Computed values

Within r2SCAN+D3(BJ)-ATM, KF (potassium fluoride) [Fm-3m] (uniaxial [001] strain of -1%) is found to have a total (electronic + ionic) dielectric constant of 5.2. In the lab, unstrained KF (Fm-3m) shows a static permittivity of 5.46. Within DFT (PBEsol), matlockite-type ClFSr (uniaxial [100] strain of +3%) is found to have a total (electronic + ionic) dielectric constant of 9.2. When unstrained ClFSr (P4/nmm) is measured, the static permittivity is 7 (along c). SnSiO4 [F-43m] (on the lattice of TiSiO4) was studied in DFT (PBEsol), where its total (electronic + ionic) dielectric constant equals 4.9. YAlO3 [I4/mcm] was studied in DFT (PBEsol), where its total (electronic + ionic) dielectric constant equals 28.9. Experiment gives YAlO3 (phase not stated) a static permittivity of 16 (77 K, at 10 GHz). 15R-carborundum was studied in DFT (r2SCAN), where its total (electronic + ionic) dielectric constant equals 9.9. In the lab, it shows a static permittivity of 9.66 (15R, in the basal plane, 300 K). AlGaIn₂O₆ [P-6m2] ((0001)-plane biaxial strain: +3.6%, cell clamped out of plane) was studied in DFT (PBEsol), where its total (electronic + ionic) dielectric constant equals 13.7. Within PBE+D3(BJ), MoSe₄W [P-6m2] (using the WMoS₄ cell parameters) (remark: doubtful) is found to have a total (electronic + ionic) dielectric constant of 16.5. Within PBE+D3(BJ), MoS₄W [Pm] is found to have a total (electronic + ionic) dielectric constant of 12.5. Cs₂F₃Na [P-3m1] was studied in DFT (PBEsol), where its total (electronic + ionic) dielectric constant equals 11.4. Within DFT (PBE), tetragonal potassium acid fluoride (uniaxial [100] strain of +0.75%) is found to have a total (electronic + ionic) dielectric constant of 6.6. HfO₂ (hafnium(IV) oxide) [P-3m1] (+1.8% [11-20]/[0001] shear strain) was studied in PBE+D3(BJ), where its total (electronic + ionic) dielectric constant equals 18.1. Experimentally, unstrained HfO2 (phase not stated) has a static permittivity of 25 (298 K). Within DFT (PBEsol), MgO₂Zn [R-3m] (uniaxial [11-20] strain of -1.5%) is found to have a total (electronic + ionic) dielectric constant of 16.2.